ScAg2In [Fm-3m] by r2SCAN+rVV10 => elongation of the equilibrium morphology 1, flatness of the equilibrium crystal shape 1, mean surface energy of the equilibrium morphology 1.462 J/m², E_f of a 5 nm nanoparticle -0.137 eV per atom, sphericity of the Wulff shape 0.98
Ag₂CuS₄Sn [I4̄2m], (110) facet by r2SCAN+rVV10 => surface energy γ 0.56 J/m²
Sr4FeO6 [C2/c] by DFT (r2SCAN) => cell volume per atom 14.6 Å^3/atom
Pb₂ZrTiO₆ (PZT 50/50) [P4mm], Cdᵢ by DFT (r2SCAN) => volume change on inserting one Cd atom 18.6 Å³, change in total magnetic moment of the cell on adding one Cd atom 1.82 μ_B
N₇Ti₈ [Fm3̄m] by DFT (r2SCAN) => cell volume per atom 10.1 Å^3/atom
half-Heusler RuSbTa, (110) facet by the study of adsorption in HSE06 (starting from r2SCAN+rVV10's structures) => HSE06 adsorption energy of H -0.85 eV
ZrNiAu [I4mm] by derived from r2SCAN, and from the RPA on the lowest face (on RPBE's orbitals, with r2SCAN's relaxation) => product of shear modulus and interatomic spacing divided by the surface energy in the random phase approximation 8.0
Cs₂ZrO₃ (cesium zirconate) [Cmcm] by DD-RSH-CAM with spin-orbit coupling => calculated Eg^dir − Eg (DD-RSH-CAM) 0.00 eV
Cr₃N₂ [R3̄c] by DFT (r2SCAN) (remark: the magnetic order is undecided) => maximum local moment m_max 2.08 μ_B, saturation magnetisation μ_0M_s 0.50 T, magnitude of the spin polarisation P at the Fermi energy 66 %, min(E_non-FM) − EFM -182 meV per magnetic atom
W (tungsten), (110) facet by DFT (r2SCAN) (remark: on (110)) => dissociation barrier of adsorbed H₂O (r2SCAN) 0.48 eV, r2SCAN transition-state energy for H₂O dissociation -0.153 eV, r2SCAN dissociative adsorption energy of H₂O (adjacent fragments) -1.97 eV
BaTa₂O₆ (barium metatantalate) [P4/m] by DFT (r2SCAN) => cell volume per atom 13.9 Å^3/atom
CuInMo2O8 [C2/c], carriers: electrons by hybrid DFT (HSE06) => HSE06 minimum same-k energy spacing from the lowest conduction band to the next near the conduction band minimum (up to 5 eV) 0.36 eV
Bi₂S₅Te [P2₁/m] by hybrid DFT (HSE06) => calculated smallest direct band-gap energy Eg,dir 2.27 eV
CuLa₅Pb₃ [P6₃/mcm], (101̄0) facet by DFT (r2SCAN) => WF 3.66 eV
zinc-blende magnesium selenide [F4̄3m] by hybrid DFT (HSE06) => net spin moment 0.00 μB per atom
c-zirconium(IV) nitride [I4̄3d] by hybrid DFT (HSE06) => cell volume per atom 10.9 Å^3/atom; vs experiment: volume = 10.94 Å³/atom (diffraction)
NaPSn [P6₃mc] by hybrid DFT (HSE06) => calculated smallest direct band-gap energy Eg,dir 1.81 eV
Fe₃H₃O₁₁P₂ [Pbcn] by r2SCAN+U => ΔHf -1.87 eV per atom
BaO₈Si₂U [Cmcm] by r2SCAN+rVV10 => net spin moment 0.00 μB per atom
CaCoGe₂O₆ [C2/c] by r2SCAN+U => Gibbs free energy of OH adsorption 0.79 eV, η_OER 0.82 V, ΔG_O* − ΔG_OH* 2.05 eV, abs(ΔG_O* − ΔG_OH* − 1.6 eV) 0.45 eV
Ni2CuIn [Fm-3m], (311) surface, no spin by DFT (r2SCAN) => surface energy γ 1.73 J/m²
CuV2Te4 [Pm], double counting: fixed, kelvin: 600 by r2SCAN+DMFT at 600 K with a fixed double counting => magnetic-ion character at the poorer band edge in DMFT, set to 0 if gapless or if a wide band determines the gap 0.00 %
Mg2Cd3Se5 [I-4m2], Ag on Mg's site by r2SCAN+rVV10, against HSE06's band edges => acceptor ionisation energy (EA − EV) 0.98 eV, depth of the defect's deepest level from the nearer band edge 0.98 eV
N₃SY₄ [R3̄m] by DFT (r2SCAN) => elastic shear modulus 102 GPa, modulus of elasticity 246 GPa
Al₃Hf₅ [P6₃/mcm] by DFT (r2SCAN) => root mean square Fermi velocity 2.33 10⁵ m/s, a-axis plasma frequency 2.31 eV, b-axis plasma energy ħω_p 2.31 eV, c-axis plasma frequency 2.63 eV
AsLiSr [Pnma] by an optimally tuned hybrid (PBE-based) => tuned percentage of short-range HF exchange 31.0 %, mean-square spread of the Wannier orbital chosen for optimal tuning 3.51 Å²
CaMg₈Pd₄ [I4/mmm] by DFT (r2SCAN) => density 4.39 g/cm^3, ΔE vs. competing phases 29 meV/atom, cohesive energy (E_coh) 2.96 eV per atom, DOS at the Fermi level 0.39 per eV per atom
LuO₉Ta₃ [P2₁/m], (102̄) facet by r2SCAN+rVV10 => VBM depth below vacuum 7.20 eV
C₂HfZr₂ [Fddd], (012) facet by DFT (r2SCAN) => surface energy γ 2.24 J/m²
K₂Sb₂Se₆Sn [P3̄] by r2SCAN+rVV10 => K0 27 GPa
MgRu₂W [Fm3̄m], (221) facet by DFT (r2SCAN) => WF 4.10 eV
ZrTi3 [P63/mmc], (30-31) surface by DFT (r2SCAN) => surface energy γ 1.99 J/m²